Computed values

compound	space group	system	functional	remark	average volume per atom [Å³ per atom]	experiment
intermetallic Sc$_3$WZn$_2$	P4/mmm, No. 123	-	PBEsol	-	18.0	-
Zr$_2$Ru$_3$IrSi$_3$ (zirconium ruthenium iridium silicide)	Amm2, No. 38	-	MACE-MPA-0 (machine-learned potential)	-	15.2	-
intermetallic Y$_3$PdAg$_2$	P4/mmm, No. 123	-	PET-OMat-S (machine-learned potential)	-	23.3	-
CsRbAs$_2$F$_8$	C2, No. 5	-	r2SCAN	-	20.0	-
PbGe8C	R3m	-	HISS	-	21.7	-
Y$_2$CuZnBi$_2$O$_2$	P-4m2, No. 115	-	r²SCAN+rVV10	-	19.6	-
AgZnInSe$_3$ (silver zinc indium selenide)	Cm, No. 8	-	r²SCANh	-	26.1	-
Mn3Sn	Pm-3m	-	SevenNet-0 (machine-learned potential)	not the ground state	14.7	Mn3Sn (P63/mmc): volume 15.77 Å³/atom (diffraction)
GaAl3N4	I-42m	-	PBEsol	-	10.7	-
Ti3Pd	Pm-3n	-	N12	-	15.7	-
intermetallic TiMo$_2$Ru	Immm, No. 71	-	HSE06	-	14.9	-
W$_2$C (tungsten carbide)	Pnnm, No. 58	-	r²SCAN+D3(BJ)+SOC	-	12.3	-
Nb5Mo	Cmmm	-1.2% uniaxial strain along [010]	TM	-	17.4	-
HfMo$_2$N (hafnium molybdenum nitride)	Cmmm, No. 65	-	PET-OMat-S (machine-learned potential)	-	14.6	-
CdHgZn$_2$S$_4$ (cadmium mercury zinc sulfide)	R3m, No. 160	-1.5% uniaxial strain along [11-20]	MACE-MPA-0 (machine-learned potential)	-	23.2	-
Y$_4$Ga$_3$Si (yttrium gallium silicide)	Cm, No. 8	-	PET-OMat-S (machine-learned potential)	-	23.5	-
PbCl4	C2/c	at 3 GPa	LDA+SOC	-	23.3	PbCl4 (C2/c) at ambient pressure: volume 30.40 Å³/atom (150 K, diffraction)
ZrTe$_2$S	P2$_1$/m, No. 11	-	r²SCAN+D3(BJ)-ATM	-	26.9	-
HfSiO4	I41/amd	at 20 GPa	PBEsol	-	9.9	HfSiO4 (I41/amd) at ambient pressure: volume 10.73 Å³/atom (diffraction)
Zn3TeS2	I212121	-	PET-OMat-S (machine-learned potential)	-	20.8	-
BaSrCuGe	R3m	-	PET-MAD-S 1.6 (machine-learned potential)	-	35.6	-
TaTiMo10	C2/m	-	EAM (force field)	-	15.9	-
Fr2PdH6	Fm-3m	at 4 GPa	PET-MAD-S 1.6 (machine-learned potential)	-	18.6	-
AlFe$_6$GaSi$_4$	I4/mmm	+1.5% uniaxial deformation along [001]	r2SCAN	-	10.7	-